crystal & symmetry & system & method & remark & volume [A^3/atom] & experiment \\
\hline
Co3 Ni1 Si8 & C2/m, monoclinic & (001)-plane biaxial strain: +1% & SevenNet-0 (machine-learned potential) & - & 13.0 & - \\
Fe3 Ga1 Mn3 Si1 & R3m, rhombohedral & ε_[0001] = +1.5%, uniaxial & MACE-MPA-0 (machine-learned potential) & - & 11.8 & - \\
Sc2GaAlN4 & P4/mmm & - & DFT-PBEsol & - & 10.2 & - \\
Co1 Cu2 Mn1 O4 & I$\bar{4}$m2, tetragonal & - & DFT-PBEsol & - & 9.4 & - \\
Co1 Pd1 & R$\bar{3}$m, rhombohedral & ε_[0001] = +2.25%, uniaxial & MEAM (force field) & - & 13.2 & - \\
ordered Ge$_{0.2}$Si$_{0.8}$ & R3m, rhombohedral & ε_[0001] = +1%, uniaxial & GFN1-xTB (tight binding) & - & 22.5 & - \\
Ta5MoC6 & C2/m & - & DFT-r2SCAN & - & 11.0 & - \\
Nb2VN3 & Immm & at 1.5 GPa & DFT-PBEsol & - & 9.9 & - \\
O2 Se2 V1 Y1 & P$\bar{4}$m2, tetragonal & 1.5 GPa & MACE-MPA-0 (machine-learned potential) & doubtful: it relaxed to a cell whose proportions differ from the given one's by over 8% & 21.4 & - \\
Ag5CuSn2 & Pm & - & SevenNet-0 (machine-learned potential) & - & 18.7 & - \\
Dy1 In6 Mn6 & Immm, orthorhombic & - & DFT-PBE & - & 18.7 & - \\
Ca1 O4 Tl1 V1 & P2$_{1}$2$_{1}$2$_{1}$, orthorhombic & - & PBE+U & - & 16.4 & - \\
YScLa2O6 & P-3m1 & - & SevenNet-0 (machine-learned potential) & - & 16.5 & - \\
Co1 Ir1 & P6$_{3}$/mmc, hexagonal & - & DFT-PBE & not the ground state & 12.9 & - \\
vacancy-ordered double perovskite rubidium hexabromostannate & - & 1 GPa & DFT (LDA) & - & 29.8 & - \\
PtAgCu3 & R3m & - & PET-OMAD-S (machine-learned potential) & - & 13.3 & - \\
NaSb & P21/c & - & DFT-PBEsol & - & 29.0 & volume = 29.80 Å³/atom (diffraction) \\
BaCaTi2O6 & Fm-3m & - & DFT-PBEsol & - & 12.0 & - \\
Ba2 Cu1 Mo1 Se6 & I4/m, tetragonal & - & PET-OMat-S (machine-learned potential) & - & 26.7 & - \\
Fe1 Pd1 & R$\bar{3}$m, rhombohedral & - & DFT-PBE & - & 13.9 & - \\
Al1 C2 Nb3 & P6$_{3}$/mmc, hexagonal & - & DFT-PBEsol & - & 13.2 & - \\
Al5 N6 Sc1 & R3, rhombohedral & (11$\bar{2}$0)-plane biaxial strain: +3% & DFT (LDA) & - & 11.2 & - \\
Pb3Si3N8 & P-6 & - & PET-OMat-S (machine-learned potential) & - & 14.1 & - \\
O8 Rb3 Ta1 & I$\bar{4}$2m, tetragonal & - & DFT-r2SCAN & - & 16.7 & volume = 16.76 Å³/atom (diffraction) \\